First-principles data

According to PBEsol, C$_7$Mo$_2$Si$_5$ (R3m) has a calculated energy gap of 0.0 eV.
According to GW (G₀W₀@PBE), 2H-tungsten diselenide (P6$_3$/mmc) (+3.6% biaxial strain in the (0001) plane) has a calculated energy gap of 1.1 eV. Experiment gives unstrained WSe2 (2H, P63/mmc) a band gap of 1.2 eV.
According to LDA, BaO$_6$PbZr$_2$ (Pmm2) (+1.5% biaxial strain in the (001) plane) has a calculated energy gap of 3.2 eV.
According to PBE, GaAlN2 (P3m1) has a calculated energy gap of 2.9 eV.
At the HSE06@PBE level, a two-dimensional crystal of Mo$_2$SSe$_3$ (-1.6% biaxial strain in its plane) shows a calculated energy gap of 2.1 eV.
According to HSE06, Al$_2$O$_5$Zn$_2$ (P6$_3$/mmc) (at 4 GPa) has a calculated energy gap of 4.0 eV.
According to WC, IrZr$_2$ (I4/mcm) (-0.5% biaxial strain in the (001) plane) has a calculated energy gap of 0.0 eV. When unstrained IrZr2 (I4/mcm) is measured, the band gap is 0 eV (a metal, no gap).
At the GFN1-xTB (tight binding) level, MoSe$_8$W$_3$ (P6$_3$/mmc) shows a calculated energy gap of 1.2 eV.
According to LDA+SOC, vanadium disulfide (P$\bar{3}$m1) has a calculated energy gap of 0.0 eV.
At the rVV10 level, TaSiC2 (P-4m2) shows a calculated energy gap of 0.0 eV.
At the HSE06@PBE level, CdLi$_2$S$_4$Si (I$\bar{4}$) (-1% uniaxial strain along [001]) shows a calculated energy gap of 4.2 eV. Experimentally, unstrained CdLi2S4Si (orthorhombic, Pmn21) has a band gap of 3.76 eV.
At the HSEsol level, B1 indium nitride shows a calculated energy gap of 0.9 eV. As measured, InN (phase not stated) has a band gap of 0.7 eV (approximate, revised value).
At the r2SCAN+rVV10 level, PtTe$_4$V (P2/m) (+6.75% shear strain between [100] and [010]) shows a calculated energy gap of 0.0 eV.
According to PBE, CuAu-I-type MnPd (remark: not the ground state) has a calculated energy gap of 0.0 eV.
According to HSE06, WSeTe (P3m1) has a calculated energy gap of 0.9 eV.
According to GW (G₀W₀@PBE), Hf$_3$O$_8$Sn (P4/mmm) has a calculated energy gap of 2.7 eV.
At the PBEsol level, GaLaSe$_3$ (Imma) shows a calculated energy gap of 0.0 eV.
At the HSE06@PBE level, alpha-PbO2-type germanium dioxide shows a calculated energy gap of 3.1 eV. As measured, GeO2 (rutile, P42/mnm) has a band gap of 4.6 eV.
At the PBE+D2 level, VZn$_3$ (Pm$\bar{3}$m) shows a calculated energy gap of 0.0 eV.
According to HSE06, cubic SrTiO3 (Pm-3m) (+0.8% uniaxial strain along [110]) has a calculated energy gap of 3.2 eV. Experimentally, unstrained SrTiO3 (Pm-3m) has a band gap of 3.2 eV (298 K).
At the GW (G₀W₀@LDA) level, 2H-WTe2 (P63/mmc) shows a calculated energy gap of 1.1 eV. When WTe2 (1T' monolayer, Pmn21) is measured, the band gap is 0.06 eV (monolayer, film, doped, ARPES).
According to LDA, MoS$_3$TeW (P3m1) has a calculated energy gap of 0.2 eV.
According to HSE06@PBE, AsGa$_2$In$_2$P$_3$ (Pmm2) (+2% uniaxial strain along [100]) has a calculated energy gap of 1.3 eV.
According to PBEsol, AlGaSe$_3$ (Cm) has a calculated energy gap of 0.7 eV.